Q: What does HSE give for ordered PbHf0.5Ti0.5O3 (#160)?
A: The computed energy gap is 3.91 eV.

Q: What does r2SCAN+U+rVV10 give for I6LiMnTi (#149)?
A: The D_calc is 4.85 g cm⁻³ and the formation energy ΔE_cp relative to the most competing phases is 36 meV per atom.

Q: What does r2SCAN+U give for Ni5O12Te2 (#148)?
A: The formation energy from the elements is -1.13 eV atom⁻¹.

Q: What does HSE give for cubic potassium hexachlororhenate?
A: The magnetization M is 0.00 μ_B/atom.

Q: What does r²SCAN give for Ni2GaSi3 (P-4m2)?
A: The D_calc is 5.65 g cm⁻³, the formation energy ΔE_cp relative to the most competing phases is -29 meV per atom, the atomization energy per atom is 4.74 eV atom⁻¹ and the total DOS at the Fermi energy is 0.17 per eV per atom.

Q: What does GGA-PBE give for B4CoScW2 (#71)?
A: The shear modulus is 139.4 GPa and the E-modulus is 350 GPa.

Q: What does GGA-PBE give for Co2FeS6 (#58)?
A: The largest atom-resolved magnetic moment is 0.82 μ_B, the J_s is 0.18 T, the absolute value of the spin polarization at E_F is 97 % and the energy gain of the FM state over the most stable alternative spin configuration is 12 meV per magnetic atom.

Task: estimate the r²SCAN result for CsGaH4 (#216).
Answer: D_calc 2.79 g cm⁻³, formation energy ΔE_cp relative to the most competing phases 14 meV per atom and atomization energy per atom 2.41 eV atom⁻¹

Task: estimate the r²SCAN result for O6PaTiU (#7).
Answer: largest atom-resolved magnetic moment 1.72 μ_B, J_s 0.31 T, absolute value of the spin polarization at E_F 100 % and energy gain of the FM state over the most stable alternative spin configuration 6 meV per magnetic atom

Task: estimate the r2SCAN+rVV10 result for CsCuTeSe2 (C2/c).
Answer: magnetization M 0.00 μ_B/atom

Q: What does r²SCAN give for Ge4Rh3V (#6)?
A: The shear modulus is 58 GPa and the E-modulus is 153 GPa.

Q: What does r2SCAN+U give for MnO6Sn2 (#113)?
A: The largest atom-resolved magnetic moment is 2.62 μ_B, the J_s is 0.00 T and the energy gain of the FM state over the most stable alternative spin configuration is -14 meV per magnetic atom.

Q: What does r²SCAN give for Ni3TeO6 (R-3)?
A: The computed energy gap is 1.47 eV.
As measured, Ni3TeO6 (R3) has a band gap of 2.6 eV (single crystal, optical transmittance).

Q: What does GGA-PBEsol give for CoGa5Np (#123)?
A: The magnetization M is 0.00 μ_B/atom.

Q: What does r2SCAN+rVV10 give for RbAlTi2O6 (C2/m)?
A: The magnetization M is 0.00 μ_B/atom.

Task: estimate the r2SCAN+U result for F2FeHO (#98).
Answer: formation energy from the elements -2.00 eV atom⁻¹